{"formula": "Be5STe4", "sg": "Imm2", "xc": "DFT-PBEsol", "atomic volume [Å^3/atom]": 20}
{"formula": "Cu6InSn", "sg": "P-6m2", "xc": "DFT (r2SCAN)", "atomic volume [Å^3/atom]": 14}
{"formula": "Ga5Sb2AsS3", "sg": "Pmm2", "xc": "DFT (r2SCAN)", "atomic volume [Å^3/atom]": 26}
{"formula": "CaPdPO6", "sg": "P312", "xc": "SevenNet-0 (machine-learned potential)", "atomic volume [Å^3/atom]": 12}
{"formula": "lanthanum iron oxide", "sg": "R-3c", "case": "spin-parallel state", "xc": "DFT-PBEsol", "atomic volume [Å^3/atom]": 11, "measured": "LaFeO3 (Pnma): volume = 12.10 Å³/atom (50 K, diffraction)"}
{"formula": "Y2Ir2Co", "sg": "Immm", "case": "pressure: 5 GPa", "xc": "PET-OMat-S (machine-learned potential)", "atomic volume [Å^3/atom]": 19}
{"formula": "ordered Mg0.2Cd0.8S0.8Te0.2", "sg": "R3m", "xc": "r2SCAN+SOC", "atomic volume [Å^3/atom]": 27}
{"formula": "WCu3", "sg": "Fm-3m", "xc": "PET-OMat-S (machine-learned potential)", "atomic volume [Å^3/atom]": 13}